Within r2SCAN+U, TiCuCl6 (space group P2_1) is found to have a ρ_calc of 2.22 g/cc and an energy relative to competing phases of 56 meV atom⁻¹.
Within HSE06, lead dibromide (space group R-3m) is found to have a computed band gap of 3.4 eV. In experiments on PbBr2 (Pnma), the band gap is 4.1 eV (8 K, two-photon excitation spectroscopy).
Within PBE, TiCaN2 (space group P2_1/c) is found to have a computed min. direct gap of 1.86 eV.
Ni6Ge2As (space group P-62m) (spin polarization neglected) was studied in r²SCAN, where its volume per atom equals 12 Å³/atom.
GdNa2KBr6 (space group P2_1) was studied in r2SCAN+rVV10 (remark: the crystal is unstable), where its Vox vs. Na equals 3.48 V, its lower limit of the electrochemical stability window vs. Na equals 1.50 V and its span of the voltage stability range referenced to Na equals 1.98 V.
Within r2SCAN+rVV10, thallium calcium chloride (space group Pnma) is found to have a ρ_calc of 4.10 g/cc, an energy relative to competing phases of 8 meV atom⁻¹ and a cohesive energy per atom of 3.88 eV per atom. As measured, TlCaCl3 (phase not stated) has a density of 3.77 g/cm³.
HgRb2F4 (space group R3m) was studied in HSE06, where its net spin moment equals 0.0 μ_B/atom.
Within r2SCAN+U, bismuth chromite (space group Fd-3m) is found to have a net spin moment of 0.4 μ_B/atom. Experiment gives BiCrO3 (C2/c) a saturation moment per atom of 0.01 μB (in a saturating field, approximate weak net moment of antiferromagnet, below 120 K).
Within the learned potential PET-MAD, at its own relaxed structure and not DFT's, SnPbAsP (space group P4/nmm) is found to have a mean atomic volume of the MLFF-optimized structure of 24.46 Å³/atom, a MLIP formation energy (MLIP-relaxed structures) of 0.045 eV per atom and a ML-potential decomposition energy (negative if stable, all structures relaxed with the same potential) of 122 meV atom⁻¹.
Within r²SCAN, Re2O5F (space group Cmmm) is found to have a ρ_calc of 7.22 g/cc, an energy relative to competing phases of -27 meV atom⁻¹, a cohesive energy per atom of 5.63 eV per atom and an electronic DOS g(EF) of 0.27 per eV per atom.
Al8Ce (space group I4/mmm) was studied in r²SCAN, where its volume per atom equals 18 Å³/atom.
Within PBE, Mn2CsAsS (space group Cmcm) is found to have a site magnetic moment (max.) of 3.42 μB, a saturation magnetization of 0.00 T and an energy gain of the FM state over the most stable alternative spin configuration of -379 meV per magnetic atom.